DFT-PBEsol run on hafnium tantalum niobium oxide (HfTa₂NbO₈) (Imm2), under uniaxial strain of -1% in the [010] direction finished: cell volume per atom = 11.8 Å^3/atom
DFT (LDA) run on indium gallium arsenide (InGa₂As₃) (Imm2), at 2 GPa finished: cell volume per atom = 23.5 Å^3/atom
MACE-MPA-0 (machine-learned potential) run on niobium titanium oxide (NbTi₂O₆) (P3̄m1) finished: cell volume per atom = 10.0 Å^3/atom
DFT-PBEsol run on Gd₂O₃ (gadolinium oxide) (P4̄m2) finished: cell volume per atom = 15.9 Å^3/atom [observed: Gd2O3 (Ia-3): volume 15.80 Å³/atom (293 K, diffraction)]
EAM (force field) run on Co-Ni-Cu compound Co₅Ni₂Cu (P3m1) finished: cell volume per atom = 11.2 Å^3/atom
GFN1-xTB (tight binding) run on aluminum indium gallium nitride (AlIn₂Ga₃N₆) (Cm), under uniaxial strain of +0.5% in the [100] direction finished: cell volume per atom = 14.2 Å^3/atom
DFT-PBEsol run on SrBi (Cmcm), at 3 GPa finished: cell volume per atom = 33.0 Å^3/atom
rev-vdW-DF2 run on TaSnPtS6 (P3m1), at 1 GPa finished: cell volume per atom = 19.8 Å^3/atom
DFT-PBEsol run on Zn₂HgSeTe₂ (P3m1), at 6 GPa finished: cell volume per atom = 25.6 Å^3/atom
DFT-PBEsol run on bismuth aluminum oxide (BiAlO₃) (R3m), at 2.5 GPa finished: cell volume per atom = 10.9 Å^3/atom
DFT-PBEsol run on CaTiO₃ (calcium titanate) (P4mm) finished: cell volume per atom = 11.6 Å^3/atom [observed: CaTiO3 (Pnma): volume 11.17 Å³/atom (298 K, diffraction)]
PBE+D3(BJ) run on GaS (gallium(II) sulfide) (R3̄m), (0001) plane strained biaxially by +2.4% finished: cell volume per atom = 22.5 Å^3/atom [observed: unstrained GaS (P63/mmc): volume 21.57 Å³/atom (diffraction)]